{"compound": "Al5Ni4Pt", "space_group": "P4/mmm", "method": "DFT-r2SCAN", "computed band gap [eV]": 0.00}
{"compound": "tetragonal InAgSe2", "system": "(110) surface plane, film thickness 12.9 Å", "measured": "bulk InAgSe2 (chalcopyrite, I-42d): band gap 1.24 eV", "method": "r2SCAN+D3(BJ)-ATM", "computed band gap [eV]": 1.19}
{"compound": "ordered Sn0.5Ge0.5", "space_group": "R-3m", "system": "(11-20) surface plane, 8.8 Å film with H-terminated surfaces", "method": "DFT-PBE", "computed band gap [eV]": 0.28}
{"compound": "GaAgSeS", "space_group": "I212121", "measured": "GaAgSeS (alloy, I-42d): band gap 2.33 eV (nanostructure, UV-vis absorption edge extrapolation)", "method": "GW (G0W0 from PBEsol)", "computed band gap [eV]": 1.36}
{"compound": "lonsdaleite (C)", "space_group": "P63/mmc", "system": "(10-10) surface plane, 10.8 Å film with H-terminated surfaces", "measured": "bulk C (diamond, Fd-3m): band gap 5.45 eV (298 K)", "method": "r2SCAN+D4", "computed band gap [eV]": 2.47}
{"compound": "Ga2Se3", "system": "(010) film, about 12 Å thick, with Te for the outermost Se", "method": "DFT-PBEsol", "computed band gap [eV]": 1.11}
{"compound": "Sc2Te3", "space_group": "R-3m", "method": "DFT-PBE", "computed band gap [eV]": 0.18}
{"compound": "TiVGe2", "space_group": "Immm", "system": "(100) surface plane, film thickness 3.6 Å", "method": "DFT-PBE", "computed band gap [eV]": 0.00}